We ran DFT-PBEsol on ordered Sn₀.₃₇₅Ge₀.₃₇₅Si₀.₂₅ (No. 25) and found that its Debye temperature (elastic) is 288.0 K. When Sr₃Ga₂SnSi (No. 44) is calculated with DFT-PBEsol, the Debye temperature (elastic) is 278.6 K. We ran PET-OMat-S (machine-learned potential) on BAl3P3Sb (Amm2) and found that its Debye temperature (elastic) is 479.9 K. We ran DFT-PBEsol on KHf2N3 (P-3m1) and found that its Debye temperature (elastic) is 436.9 K. When NbIrZn (No. 187) is calculated with DFT-PBEsol, the Debye temperature (elastic) is 309.6 K. We ran PET-OMAD-S (machine-learned potential) on Pt2Cu3Ag3 (Fmmm) and found that its Debye temperature (elastic) is 271.5 K. When ordered CaSe₀.₇₅Te₀.₂₅ (No. 139) is calculated with DFT-PBEsol, the Debye temperature (elastic) is 307.7 K. When SrMgAsO₄F (No. 15) is calculated with DFT-PBEsol, the Debye temperature (elastic) is 408.2 K. When Cu₂CdI₄ (No. 121) is calculated with DFT (LDA), the Debye temperature (elastic) is 148.5 K. We ran DFT-PBEsol on ZrZnGa₂ (No. 123) and found that its Debye temperature (elastic) is 402.1 K. When Sc₄GeO₈ (No. 12) is calculated with DFT-PBEsol, the Debye temperature (elastic) is 538.9 K. When WRu₂ (No. 2) is calculated with hybrid DFT (HSE06), the Debye temperature (elastic) is 415.3 K. We ran DFT-PBEsol on Ag₂La₂ON₃ (No. 6) and found that its Debye temperature (elastic) is 349.6 K. We ran DFT-PBEsol on ScNiCoIn (No. 216) and found that its Debye temperature (elastic) is 378.7 K. When Sc₂PdAg (No. 123) is calculated with hybrid DFT (HSE06), the Debye temperature (elastic) is 294.4 K. When Sc₃SiC (No. 221) is calculated with MACE-MPA-0 (machine-learned potential), the Debye temperature (elastic) is 624.3 K. We ran DFT-PBEsol on Ru3CdAl4 (Pmmm) and found that its Debye temperature (elastic) is 454.8 K. When TiLi2 (P6/mmm) is calculated with BEEF-vdW, the Debye temperature (elastic) is 378.9 K. We ran DFT-PBEsol on ZrTi₂Ag (No. 123) and found that its Debye temperature (elastic) is 332.9 K. When Ba₂SrLu₄O₉ (No. 146) is calculated with MACE-MPA-0 (machine-learned potential), the Debye temperature (elastic) is 354.1 K. When BeZn4S5 (R3m) is calculated with DFT-PBEsol, the Debye temperature (elastic) is 390.5 K. We ran DFT-PBEsol on ordered Cs₀.₂₅Rb₀.₇₅I₂ (No. 8) and found that its Debye temperature (elastic) is 79.13 K. When LaPdSn (P-6m2) is calculated with DFT-PBEsol, the Debye temperature (elastic) is 208.4 K. When TiV₃ (No. 123) is calculated with DFT-PBEsol, the Debye temperature (elastic) is 320.5 K. We ran DFT-PBEsol on Pb₃CdTeS₃ (No. 47) and found that its Debye temperature (elastic) is 208.5 K. We ran DFT-PBEsol on SrAc₂S₂H₄ (No. 139) and found that its Debye temperature (elastic) is 320.3 K. When SrPd₂Sb (No. 166) is calculated with DFT-PBEsol, the Debye temperature (elastic) is 225.3 K. When RuAl₂ (No. 70) is calculated with DFT (r2SCAN), the Debye temperature (elastic) is 593.7 K. As measured, RuAl2 (Fddd) has a Debye temperature of 520 K (orthorhombic TiSi2 type, ceramic, from elastic constants, ultrasonic pulse echo). We ran DFT-PBEsol on V₆AlSn (No. 38) and found that its Debye temperature (elastic) is 452.7 K. We ran DFT-PBEsol on TiMo₅IrAg (No. 25) and found that its Debye temperature (elastic) is 362.0 K. We ran MACE-MPA-0 (machine-learned potential) on Cs₂Ag₂HfS₄ (No. 21) and found that its Debye temperature (elastic) is 180.5 K. We ran DFT-PBEsol on ordered Hf₀.₅Ti₀.₅O₂ (No. 31) and found that its Debye temperature (elastic) is 493.7 K.